DFT results

As measured, YbIn3 (Pm-3m) has a volume of 24.51 Å³/atom (diffraction). L12 YbIn₃ was studied in SevenNet-0 (machine-learned potential), where its volume equals 25.7 Å^3/atom.